- CsRb3Pb4I12 [Pm]: MACE-MPA-0 (machine-learned potential) volume 47.0 Å^3/atom
- Mg2BeSe3 [Cc]: r2SCAN+D3(BJ)-ATM volume 22.6 Å^3/atom
- MgBe2P2 [P-3m1]: PET-OMat-S (machine-learned potential) volume 14.3 Å^3/atom
- MgAlGaO4 [Cmc21]: SOGGA11 volume 9.1 Å^3/atom
- NaBeAs [P63/mmc]: MS2 volume 18.6 Å^3/atom; vs observed: volume = 18.85 Å³/atom (diffraction)
- SrPd2SiP [I4mm]: SevenNet-0 (machine-learned potential) volume 18.3 Å^3/atom
- ordered Sr2Sb0.25As0.75 [Amm2]: PBEsol volume 32.7 Å^3/atom
- delafossite AgAlO2 [R-3m]: PBEsol (remark: doubtful: it relaxed to a cell whose proportions differ from the given one's by over 8%) volume 11.0 Å^3/atom; vs observed: AgAlO2 (P63/mmc): volume = 11.09 Å³/atom (diffraction)
- AuSn [Cmcm]: PBEsol volume 21.5 Å^3/atom; vs observed: AuSn (P63/mmc): volume = 22.35 Å³/atom (diffraction)
- Ti2PtAg [P4/mmm]: MACE-MPA-0 (machine-learned potential) volume 16.3 Å^3/atom
- KLu2FeO6 [R-3]: HSE06 volume 13.7 Å^3/atom
- ordered PbSe0.8Te0.2 [R-3m], at 6 GPa: HSE06 volume 27.5 Å^3/atom
- CaRhN [P4/mmm]: r2SCAN+D3(BJ)-ATM volume 15.9 Å^3/atom
- RuGa2 [Fddd]: MACE-MPA-0 (machine-learned potential) volume 14.4 Å^3/atom
- CaSrZnN2 [I4mm]: LDA volume 16.6 Å^3/atom
- β-cristobalite SiO2 [I-42d]: PET-OMat-S+D3(BJ) (machine-learned potential) volume 14.7 Å^3/atom; vs observed: SiO2 (P3221): volume = 12.56 Å³/atom (298 K, diffraction)